Fe3S (I-4): calculated and measured properties

### Lattice constant c
| source | value | notes |
|---|---|---|
| DFT (PBEsol) | 4.273 Å | calculated |
| experiment | 4.509 Å | powder, Powder X-ray diffraction |

### Density
| source | value | notes |
|---|---|---|
| DFT (r2SCAN) | 6.75 g/cm³ | calculated |
| DFT (PBEsol) | 7.786 g/cm³ | calculated |
| experiment | 7.05 g/cm³ | 298 K |
| experiment | 7.033 g/cm³ | Cr3P type, 298 K |

### Mean speed of sound
| source | value | notes |
|---|---|---|
| DFT (r2SCAN) | 2.6 km/s | calculated |
| experiment | 2.88 km/s | tetragonal, magnetic, powder, 300 K, NRIXS |

### Longitudinal speed of sound
| source | value | notes |
|---|---|---|
| DFT (r2SCAN) | 5.25 km/s | calculated |
| experiment | 5.482 km/s | tetragonal, magnetic, powder, 300 K, NRIXS with equation of state |

### Transverse speed of sound
| source | value | notes |
|---|---|---|
| DFT (r2SCAN) | 2.3 km/s | calculated |
| experiment | 2.558 km/s | tetragonal, magnetic, powder, 300 K, NRIXS with equation of state |

### Lattice constant a
| source | value | notes |
|---|---|---|
| DFT (PBEsol) | 8.927 Å | calculated |
| experiment | 9.144 Å | powder, Powder X-ray diffraction |